Simulation summary

With revTPSS, we obtain for ZrCl4 (space group P2/c) (+1.5% biaxial strain in the (010) plane, other dimensions held) a calculated Eg of 3.75 eV.

With DFT (PBEsol), we obtain for Ag3Ti5 (space group Amm2) (remark: doubtful) an electronic density of states near the Fermi level (within about 0.2 eV) of 1.035 states/eV per atom.

With DFT (PBE), we obtain for Au3La (space group Fm-3m) (keeping the Mg3La lattice) an average nearest-neighbour interatomic distance of 3.249 Å and an average distance from the Au site to its 8 nearest neighbors of 3.249 Å.

Calculations on Sn2FeH6 (space group Fm-3m) with DFT (PBE) (remark: doubtful: the cell is unstable against strain in DFT) yield an elastic stiffness constant C11 of 77.64 GPa, an elastic stiffness constant C12 of 16.68 GPa and an elastic stiffness constant C44 of -10.18 GPa.

With PET-OMat-S (machine-learned potential), we obtain for PbHg4Se5 (space group I4/mmm) (under 3 GPa pressure) a volume per atom of 24.4 Å³/atom.

Calculations on LiSrGaP2 (space group I-4m2) (ε_[110] = +2%, uniaxial) with DFT (PBEsol) yield a calculated Eg (direct) of 0.763 eV.

With bond-order (force field), we obtain for Cd3SeTe2 (space group I-4m2) (+1.6% biaxial strain in the (001) plane) a volume per atom of 32.1 Å³/atom.

In experiments on Sr2NiWO6 (I4/m), the band gap is 3.17 eV (powder, diffuse reflectance). With PBE0, we obtain for cubic Sr2NiWO6 (space group Fm-3m) a calculated Eg of 4.73 eV.

With DFT (PBE), we obtain for Ga4Al4NP7 (space group Cm) (remark: doubtful: the gap is so narrow that the bands may be inverted) an average electron effective mass of 0.16 m₀.

With PET-OMat-S+D3(BJ) (machine-learned potential), we obtain for InGa3Se4 (space group P3m1) (remark: without LO-TO splitting) a maximum zone-center phonon frequency (no LO-TO splitting) of 292 cm-1.

Calculations on cubic Rb2KInF6 ((001)-plane biaxial strain: +3.6%) with DFT (PBE) (remark: doubtful) yield a harmonic average of the effective mass of holes over crystal directions of 2.411 m₀.

When unstrained NiMn (Pm-3m) is measured, the volume is 13.23 Å³/atom (diffraction). With MACE-MPA-0 (machine-learned potential), we obtain for B2 NiMn (ε_[111] = -4.5%, uniaxial) a volume per atom of 12.3 Å³/atom.

Calculations on a two-dimensional (2D) nanosheet of yttrium trichloride with DFT-LDA yield a VBM depth below vacuum of 8.48 eV.

Calculations on Ag3Ga3Sn2 (space group Pmm2) with DFT (PBE) yield a volume per atom of 20.9 Å³/atom.

With GW (G₀W₀@PBE), we obtain for GeSi3 (space group P-4m2) a calculated Eg of 0.86 eV.

Calculations on LaIr3Si2 (space group P6/mmm) (under 2.5 GPa pressure) with PET-MAD-S 1.6 (machine-learned potential) yield a volume per atom of 16.6 Å³/atom.